Computed values

Experiment gives GaSe (P-6m2) an ionisation energy of 5.4 eV (ultraviolet photoemission in ultrahigh vacuum).
Task: estimate the r2SCAN+D3(BJ) result for a sheet of beta-GaSe (P63/mmc) (4 layers).
Answer: E_vac − E_VBM 5.50 eV

Task: estimate the r²SCAN result for Bi_Ge (site 3 of 6) in Sc5Ta5Ge6 (Pm, No. 6) (dopant: Bi, 8.33%).
Answer: density of electronic states g(E) within roughly 0.4 eV on either side of the Fermi level 0.551 states/eV per atom

Q: What does RPBE give for the (11-20) face of ScAlO3 (R3c, No. 161) (slab thickness = 5.1 Å)?
A: The E_vac − E_VBM is 6.29 eV.

Q: What does GGA-PBEsol give for In_Sn in Heusler LiAg2Sn (Fm-3m, No. 225) (1 out of 8)?
A: The ΔE_sub is 0.02 eV.

Q: What does r²SCAN give for In7P2As5 (R3m, No. 160)?
A: The a-axis lattice constant is 4.278 angstrom and the cell parameter along the c axis is 73.36 angstrom.

Q: What does HSE give for the (11-20) face of CdHg2Se3 (P3m1, No. 156) (slab thickness = 6.5 Å)?
A: The computed electronic band gap is 1.72 eV.

Task: estimate the r²SCAN result for the (110) face of VFe (Pm-3m, No. 221) (slab thickness = 6.0 Å) (remark: doubtful: it includes the strain energy of another functional's geometry).
Answer: surface energy γ 2.50 J/m2

Task: estimate the GGA-PBE result for the (100) face of Al3As2Bi (I-4m2, No. 119) (slab thickness = 6.2 Å).
Answer: computed electronic band gap 0.00 eV

Q: What does GGA-PBE give for Sb_Se in ordered FeS0.5Se0.5 (P4/nmm, No. 129) (25% Sb doping, +1.5% biaxial strain in the (001) plane)?
A: The density of electronic states g(E) within roughly 0.4 eV on either side of the Fermi level is 0.747 states/eV per atom, the spin polarisation of the electronic states near the Fermi level is -25.87 %, the cell spin magnetic moment is 2.56 μB and the maximum site-projected spin moment is 0.741 μB.

Task: estimate the GGA-PBEsol result for the (110) face of Hf2TiC2O (I4/mmm, No. 139) (slab thickness = 4.5 Å).
Answer: mean nearest-neighbor separation 2.145 angstrom, separation of the film's two opposite outermost atomic planes 2.308 angstrom and min. internuclear distance 2.062 angstrom

Task: estimate the GGA-PBE result for V_Al^{0} in YScAlN3 (P3m1, No. 156) (24-atom host supercell, chemical potentials taken from the elemental phases).
Answer: formation energy E_f 7.37 eV

Q: What does r²SCAN give for N_i^{0} in Ni2B (I4/mcm, No. 140) (24-atom simulation cell, Ni-rich chemical potentials) (remark: doubtful: it includes the strain energy of another functional's geometry)?
A: The formation energy E_f is 1.64 eV.

Q: What does LAK give for Ga3AsP2 (Cc)?
A: The computed electronic band gap is 2.06 eV.

In experiments on Ge (Fd-3m), the volume is 22.64 Å³/atom (298 K, diffraction).
Task: estimate the Tersoff (force field) result for diamond-cubic Ge.
Answer: volume 22.6 Å3/atom

Q: What does GGA-PBEsol give for Sb_In^{0} (next to 1 P and 3 Sb) in ordered InP0.5As0.25Sb0.25 (R3m, No. 160) (32-atom host supercell, chemical potentials taken from the elemental phases) (remark: doubtful)?
A: The formation energy E_f is 1.30 eV.

Q: What does HSE06@PBE give for ordered ZnSn0.5Ge0.5O3 (R3, No. 146)?
A: The computed max. energy gap near EF is 2.947 eV and the computed energy of the lowest unoccupied state relative to the highest occupied state is 2.947 eV.

Task: estimate the GGA-PBEsol result for Ga_Ti (site 2 of 2) in HfTi2VO8 (Cmm2, No. 35) (1 out of 4).
Answer: density of electronic states g(E) within roughly 0.4 eV on either side of the Fermi level 0.218 states/eV per atom, spin polarisation of the electronic states near the Fermi level 48.93 %, cell spin magnetic moment 1 μB and maximum site-projected spin moment 0.696 μB

Task: estimate the WC result for the (001) face of wolframite-type ScTaO4 (P2/c, No. 13) (slab thickness = 10.1 Å).
Answer: EA 3.34 eV

Q: What does PET-OMAD-S (machine-learned potential) give for As_i^{0} in Ag3As (P6_3/mmc, No. 194) (24-atom simulation cell, Ag-rich chemical potentials)?
A: The formation energy E_f is 1.52 eV.

In the lab, CdTe (F-43m) shows a band gap of 1.45 eV (bulk).
Task: estimate the HSE result for zinc-blende CdTe (F-43m).
Answer: computed Eg^dir 1.364 eV

Task: estimate the r²SCAN result for CoAu (P4/mmm, No. 123).
Answer: density of electronic states g(E) within roughly 0.4 eV on either side of the Fermi level 0.634 states/eV per atom, spin polarisation of the electronic states near the Fermi level -57.31 %, maximum site-projected spin moment 2.109 μB and ΔE_mix vs. Fm-3m Au and Fm-3m Co 234.0 meV/atom

Task: estimate the r²SCAN result for C substituting for O in Hf6O (P-31c) (12.5% C).
Answer: a-axis lattice constant 5.554 angstrom, cell parameter along the c axis 10.22 angstrom, ⟨dNN⟩ (dopant site, 6-fold coordination) 2.257 angstrom and relative change in volume per atom 0.394 %

As measured, Al0.5Ga1.5O3 (alloy, monoclinic beta, C2/m) has a band gap of 5.15 eV (film, XPS energy loss onset).
Q: What does AM05 give for Ga3AlO6 (R3)?
A: The computed max. energy gap near EF is 3.301 eV and the computed energy of the lowest unoccupied state relative to the highest occupied state is 3.301 eV.

Q: What does revPBE give for the (001) face of W4GaS8 (F-43m, No. 216) (slab thickness = 4.9 Å) (remark: doubtful: it includes the strain energy of another functional's geometry)?
A: The surface energy γ is 0.38 J/m2.